Task: estimate the PBEsol result for Cu2ZnSiSe2Te2 (No. 42).
Answer: cell volume per atom 23.3 Å^3/atom

Task: estimate the r2SCAN result for Na3SrCa2AsSb2 (No. 38).
Answer: cell volume per atom 28.4 Å^3/atom

Task: estimate the rVV10 result for ordered Y2GeBr1.5Cl0.5 (No. 8).
Answer: cell volume per atom 28.7 Å^3/atom

Task: estimate the PBEsol result for HgBeZn2S2Se2 (No. 3).
Answer: cell volume per atom 20.7 Å^3/atom

Task: estimate the HSE06 result for Ca2La4Ge2ON (No. 139).
Answer: cell volume per atom 23.8 Å^3/atom

Q: What does N12 give for ordered Mg0.125Cd0.5Hg0.375Te (No. 156)?
A: The cell volume per atom is 34.8 Å^3/atom.

Task: estimate the N12 result for AuInSb2 (No. 123).
Answer: cell volume per atom 24.0 Å^3/atom

Q: What does r2SCAN give for Hf6PtAl2 (No. 189) ((11-20)-plane biaxial strain: -3%)?
A: The cell volume per atom is 19.4 Å^3/atom.

Q: What does PET-OMat-S+D3(BJ) (machine-learned potential) give for lead tetrafluoride (No. 139) ((001)-plane biaxial strain: +0.5%)?
A: The cell volume per atom is 15.5 Å^3/atom.
Measurements on unstrained PbF4 (I4/mmm) find a volume of 14.48 Å³/atom (diffraction).

Q: What does CHGNet 0.3.0+D3(BJ) (machine-learned potential) give for Ga3NP2 (No. 119) (-2% uniaxial strain parallel to [001])?
A: The cell volume per atom is 16.9 Å^3/atom.

Q: What does PBEsol give for GeSi3 (Cmcm)?
A: The cell volume per atom is 20.6 Å^3/atom.

Task: estimate the PET-OMAD-S (machine-learned potential) result for Ta5Si (No. 65).
Answer: cell volume per atom 16.9 Å^3/atom

Task: estimate the r2SCAN result for SbTeO (I4/mmm).
Answer: cell volume per atom 22.2 Å^3/atom

Task: estimate the HSE06 result for ordered LaBr2I0.5Cl0.5 (No. 38) (remark: doubtful: it relaxed to a cell whose proportions differ from the given one's by over 8%).
Answer: cell volume per atom 36.7 Å^3/atom

Task: estimate the r²SCAN-L result for TiMo3N4 (No. 187).
Answer: cell volume per atom 10.0 Å^3/atom

Task: estimate the r2SCAN result for PtAu3 (C2/m).
Answer: cell volume per atom 16.9 Å^3/atom

Task: estimate the PET-MAD-S 1.6 (machine-learned potential) result for NbTiC (Pmmn).
Answer: cell volume per atom 13.5 Å^3/atom

Task: estimate the BLYP result for Ta4CN3 (No. 10).
Answer: cell volume per atom 11.3 Å^3/atom

Task: estimate the PET-OMAD-S (machine-learned potential) result for Cu2InBSe4 (No. 82).
Answer: cell volume per atom 20.2 Å^3/atom

Task: estimate the LDA result for scandium iodide (No. 148) ((0001)-plane biaxial strain: +1.5%).
Answer: cell volume per atom 35.6 Å^3/atom

Task: estimate the PBEsol result for strontium metavanadate (No. 12).
Answer: cell volume per atom 12.9 Å^3/atom
In the lab, SrV2O6 (Pnma) shows a volume of 12.49 Å³/atom (diffraction).

Q: What does PBEsol give for TiPtCu (No. 187)?
A: The cell volume per atom is 14.2 Å^3/atom.

Task: estimate the LDA result for ordered Sn0.25Ge0.5Si0.25O2 (No. 12).
Answer: cell volume per atom 9.4 Å^3/atom

Task: estimate the HSE06 result for Sr2Cu (No. 139).
Answer: cell volume per atom 36.8 Å^3/atom